Computed values

NbBr5 (C2/m) was studied in r2SCAN+D4, where its magnetic moment equals 0.00 μB per atom.

Tl2CaSe2 (R-3m) was studied in r2SCAN+rVV10, where its density equals 6.80 g/cm³, its energy above competing phases equals 19 meV/atom and its cohesive energy equals 3.63 eV/atom.

AcPdSi3 (I4mm) was studied in r2SCAN meta-GGA, where its volume equals 19.3 Å³ per atom.

Ca<sub>3</sub>OSi (P6<sub>3</sub>/mmc, No. 194) was studied in HSE06 hybrid DFT, where its calculated band gap equals 0.95 eV. Experiment gives Ca3OSi (Pnma) a band gap of 0.87 eV (powder, diffuse reflectance).

SbP (antimony monophosphide) (Fm-3m, No. 225) was studied in r2SCAN, from the optical spectrum, where its plasma energy of the free electrons equals 5.85 eV.

Within r2SCAN+rVV10, BaBr<sub>2</sub>F<sub>4</sub>Pb<sub>2</sub> (I4/mmm, No. 139) is found to have a density of 6.91 g/cm³, an energy above competing phases of 22 meV/atom and a cohesive energy of 4.31 eV/atom.

Br<sub>4</sub>KSb (P2/c, No. 13) was studied in r2SCAN+rVV10 with independent particles and HSE06's gap, at 589 nm, where its birefringence at 589 nm, if that lies below the direct gap equals 0.136 and its refractive index at 589 nm, if that lies below the direct gap equals 2.22.

ThTe (thorium monotelluride) (P6<sub>3</sub>/mmc, No. 194) was studied in r2SCAN+rVV10, where its formation energy equals -1.18 eV per atom.

DyMgPb (I4/mmm, No. 139) was studied in r2SCAN meta-GGA, where its density equals 8.36 g/cm³, its energy above competing phases equals -84 meV/atom and its states at Fermi level equals 0.31 per eV per atom.

Within r2SCAN meta-GGA, Zr2InC MAX phase (P63/mmc) is found to have a phonon-limited resistivity at 300 K along the best direction in r2SCAN of 11.35 μΩ cm, a ratio of the highest to the lowest resistivity by direction in r2SCAN of 5.58, a phonon-limited resistivity at 77 K by Ziman's formula in r2SCAN of 2.12 μΩ cm, a rise of the phonon-limited resistivity with temperature at 300 K in r2SCAN of 0.392 % per K, a Drude lifetime of the electrons at 300 K in r2SCAN of 21.3 fs and a plasma energy in r2SCAN of 3.84 eV.

LiSn (Pm-3m) was studied in r2SCAN+rVV10, where its energy above competing phases equals 24 meV/atom and its states at Fermi level equals 0.30 per eV per atom.

Within r2SCAN+rVV10, Sc<sub>2</sub>SrTe<sub>4</sub> (P2/c, No. 13) is found to have a formation energy of -1.59 eV per atom.

LiH (Fm-3m) was studied in vdW-DF-cx, where its formation energy equals -0.45 eV per atom. Experiment gives it a formation enthalpy of -21.34 kcal/mol (298 K, reaction calorimetry with water).

Within r2SCAN meta-GGA, half-Heusler LuNiSb is found to have a share of the lattice thermal conductivity that is tunnelling between modes at 300 K by the Boltzmann equation in r2SCAN of 1 %, a ratio of the best direction's lattice thermal conductivity to the worst's at 300 K by the Boltzmann equation in r2SCAN of 1.00, a lattice thermal conductivity in its worst direction at 300 K by the Boltzmann equation in r2SCAN of 11.28 W/(m K), a mean width of the phonons, as a share of their frequency, at 300 K by the Boltzmann equation in r2SCAN of 0.8 %, a lattice thermal conductivity in its best direction at 300 K by the Boltzmann equation in r2SCAN of 11.28 W/(m K) and a free path beyond which half of the heat is carried at 300 K by the Boltzmann equation in r2SCAN of 52.2 nm.

LiMnSb (F-43m, No. 216) was studied in r2SCAN meta-GGA, where its density-of-states mass of the electrons equals 0.86 mₑ, its electron mass in the lightest direction equals 0.85 mₑ, its electron mass in the heaviest direction equals 0.85 mₑ, its electrons' distance to the next band at their edge equals 0.39 eV, its density-of-states mass of the holes equals 1.48 mₑ and its hole mass in the lightest direction equals 1.27 mₑ.

PbRuSeZr<sub>6</sub> (P-6, No. 174) was studied in linear response in r2SCAN, where its electron-phonon coupling λ in r2SCAN equals 0.61.

Cu<sub>4</sub>Na<sub>3</sub>S<sub>4</sub> (P2/m, No. 10) was studied in r2SCAN+rVV10, where its least plasma energy over polarisations equals 0.33 eV, its share of sunlight that a flat surface absorbs equals 74 %, its plasmonic quality −ε1/ε2 at 633 nm equals 0.00 and its reflectance at 633 nm equals 16 %.

NaBeSb (P63/mmc) was studied in HSE06 hybrid DFT, where its electronic permittivity equals 8.43, its lowest optical vibration at Γ equals 47 cm⁻¹ and its highest vibration at Γ, with the longitudinal shift equals 563 cm⁻¹.

BrCdS<sub>2</sub>Sb (C2/m, No. 12) was studied in r2SCAN meta-GGA, where its electron effective mass equals 0.43 electron masses.

Within r2SCAN+rVV10, AuK<sub>6</sub>NaSe<sub>3</sub> (P6<sub>3</sub>mc, No. 186) is found to have a volume of 31.9 Å³ per atom.

Within an optimally tuned hybrid (PBE-based, with a spin-orbit correction), Cd<sub>3</sub>O<sub>2</sub>S (Cmc2<sub>1</sub>, No. 36) is found to have a calculated excess of the least direct gap over the band gap, by the optimally tuned hybrid of 0.00 eV.

HfSe<sub>3</sub>Zr (C2/m, No. 12) was studied in r2SCAN meta-GGA, where its density equals 7.34 g/cm³, its energy above competing phases equals 46 meV/atom, its cohesive energy equals 5.44 eV/atom and its states at Fermi level equals 0.49 per eV per atom.

Within linear response in PBEsol, WH (P63/mmc) is found to have an electron-phonon coupling λ of 0.41.

Within r2SCAN meta-GGA, As<sub>2</sub>TcZr<sub>6</sub> (P-62m, No. 189) is found to have a phonon-limited resistivity at 300 K along the best direction in r2SCAN of 72.28 μΩ cm, a ratio of the highest to the lowest resistivity by direction in r2SCAN of 4.51, a phonon-limited resistivity at 77 K by Ziman's formula in r2SCAN of 27.67 μΩ cm, a rise of the phonon-limited resistivity with temperature at 300 K in r2SCAN of 0.352 % per K, a Drude lifetime of the electrons at 300 K in r2SCAN of 4.5 fs and a plasma energy in r2SCAN of 2.68 eV.